Simulation summary

When monoclinic BaAgBiSe3 in P2_1/c is calculated with HSE06, the volume is 28.7 Å³/atom.

We ran r²SCAN+D4 on 1T-PtS2 and found that its volume is 18.9 Å³/atom. Measurements on it find a volume of 18.26 Å³/atom (diffraction).

We ran HSE06 on MgZn7O8 in Cm and found that its volume is 11.9 Å³/atom.

When orthorhombic KCu(CO3)F in Pmc2_1 is calculated with r2SCAN, the volume is 12.8 Å³/atom. When it is measured, the volume is 12.87 Å³/atom (diffraction).